Task: estimate the HSE06@PBE result for an isolated sheet of CdO4Sn3 (keeping the MgSn3O4 lattice).
Answer: computed smallest direct gap 2.107 eV

Task: estimate the HSE06@PBE result for GeO4Sn in Cmmm.
Answer: computed smallest direct gap 2.432 eV

Task: estimate the GW (G₀W₀@LDA) result for ScInN2 in P4/mmm (+1.5% uniaxial strain along [001], other dimensions held).
Answer: computed smallest direct gap 1.596 eV

Q: What does HSE06 give for Rb4GaNbF12 in P-3m1?
A: The computed smallest direct gap is 5.281 eV.

Task: estimate the PBE+D2 result for InN4Sc3 in C2/m (under an applied pressure of 6 GPa).
Answer: computed smallest direct gap 1.438 eV

Task: estimate the GW (G₀W₀@PBE) result for HfZrO4 (HZO) in Cmmm (+1% biaxial strain parallel to (001)).
Answer: computed smallest direct gap 5.068 eV

When SSeW (alloy, P63/mmc) is measured, the optical gap is 1.77 eV (1 layer, micro-photoluminescence peak).
Q: What does PBE+D3(BJ) give for SSeW in P-6m2 ((0001)-plane biaxial strain: +2%, cell clamped out of plane)?
A: The computed smallest direct gap is 0.711 eV.

Task: estimate the PBEsol result for an isolated sheet of BrGeN.
Answer: computed smallest direct gap 1.421 eV

Q: What does HSE06@PBE give for Al3GaSb2As2 in Cmm2 (+1.2% biaxial strain in the (001) plane)?
A: The computed smallest direct gap is 1.087 eV.

Experiment gives BP (F-43m) a smallest direct gap of 4.25 eV (film, photo- and electroreflectance).
Q: What does LDA give for zinc-blende boron phosphide in F-43m?
A: The computed smallest direct gap is 3.372 eV.

Q: What does PBE give for Al3Ga2InN6 in Cm (+4.5% shear deformation between [010] and [100])?
A: The computed smallest direct gap is 1.950 eV.

Q: What does GLLB-SC give for Ge3N8SiSn2 in Pm (+2% biaxial strain parallel to (001))?
A: The computed smallest direct gap is 2.384 eV.